Simulation summary

Ge6Mn3V3Y (space group P6mm); PET-OMat-S (machine-learned potential); polycrystalline shear modulus in the Voigt-Reuss-Hill approximation 97.75 GPa; VRH Young's modulus 236.5 GPa; elastic constant C$_{11}$ 253.2 GPa; elastic constant C$_{12}$ 61.47 GPa; elastic constant C$_{13}$ 70.12 GPa; elastic constant C$_{33}$ 320.8 GPa
NiCu5Al2 (space group R-3m); PET-OMat-S (machine-learned potential); incompressibility 141 GPa
chalcopyrite MgSiN$_{2}$, biaxially strained by +2.25% in the (001) plane; PBE; static k value 10; vs measured: unstrained MgSiN2 (Pna21): static permittivity 9.5 (powder)
ordered ZnS$_{0.5}$Se$_{0.5}$ (space group P$\bar{4}$m2, no. 115), biaxially strained by -1.5% in the (100) plane; PBEsol; static k value 10
B4N3P (space group P-6m2); PBEsol; average electron effective mass 0.07 m_e
ordered Sc$_{0.5}$Al$_{0.5}$N (space group P3m1, no. 156); r²SCAN (remark: doubtful); average electron effective mass 0.80 m_e
Mg$_{2}$Al$_{5}$ (space group I4/mmm, no. 139), in the In$_{2}$Al$_{5}$ lattice; PBEsol; theoretical electronic band gap 0.0 eV
MnFeCo$_{3}$Pd$_{3}$ (space group P4mm, no. 99), biaxially strained by -0.8% in the (001) plane; RPBE; magnetic moment per atom 1.6 Bohr magnetons per atom
CdF$_{2}$, 2D slab; HSE06; theoretical smallest valence-to-conduction band gap at the same k-point 5.992 eV
Ta$_{2}$TiC$_{3}$ (space group Immm, no. 71), -1.5% biaxial strain parallel to (010), zero out-of-plane strain; PBE; average nearest-neighbor distance 2.170 Å; shortest Ti–neighbor distance in the first coordination shell 2.163 Å; longest Ti–neighbour distance in the first coordination sphere 2.218 Å
W$_{2}$Mo$_{2}$Se$_{7}$Te (space group P3m1, no. 156); GFN1-xTB (tight binding); V/N 19 Å³ per atom
Hf$_{3}$CN$_{2}$ (space group P$\bar{3}$m1, no. 164), biaxially strained by +1.6% in the (0001) plane; TPSS; average DOS within approximately ±0.2 eV of the Fermi level 0.275 states/eV per atom
MoSeS (space group P$\bar{6}$m2, no. 187), biaxially strained by +0.75% in the (0001) plane; PBE+D3(BJ); cell length a 3.235 Å; unit cell dimension c 24.75 Å; density 6.127 g/cm^3; average nearest-neighbor distance 2.459 Å; shortest Se–neighbor distance in the first coordination shell 2.520 Å; longest Se–neighbour distance in the first coordination sphere 2.527 Å
ZnPbO2 (space group P4mm), at 3 GPa; PBE; V/N 16 Å³ per atom
LaLuTa$_{2}$O$_{8}$ (space group P2, no. 3); HSE06@PBE; theoretical smallest valence-to-conduction band gap at the same k-point 6.111 eV
NbSi$_{2}$ (space group P6$_{2}$22, no. 180), in the MoSi$_{2}$ lattice; r²SCAN; average DOS within approximately ±0.2 eV of the Fermi level 0.380 states/eV per atom
As4S3Te3 (space group C2/m); LDA; V/N 24 Å³ per atom
rock-salt LaP (space group Fm-3m), -1.5% biaxial strain in the (001) plane; PBE; total energy per atom referenced to zero strain 7.492 meV per atom; half-trace of the in-plane stress tensor (compression negative) -2.971 GPa
ferroelectric NaNO$_{2}$, [001] axis strained uniaxially by +1.6%; PBEsol; theoretical smallest valence-to-conduction band gap at the same k-point 2.554 eV; vs measured: unstrained NaNO2 (Imm2): optical gap 3.14 eV (single crystal, 298 K, approximate, optical absorption edge)
Mo (space group Fm-3m); PBE (remark: doubtful: the cell is unstable against strain in DFT); elastic constant C$_{11}$ 108.6 GPa; elastic constant C$_{12}$ 307.1 GPa; elastic constant C$_{44}$ -8.49 GPa
LiAlHf$_{2}$O$_{6}$ (space group Pmm2, no. 25); r²SCAN; average electron effective mass 0.51 m_e
Ti2Se3S (space group Cm); LDA; formation energy per atom -1.3 eV per atom
Na3BrI2 (space group P4/mmm); PET-OMAD-S (machine-learned potential); V/N 30 Å³ per atom
ScNbO$_{4}$ (space group P$\bar{4}$m2, no. 115); PBEsol; formation energy per atom -3.1 eV per atom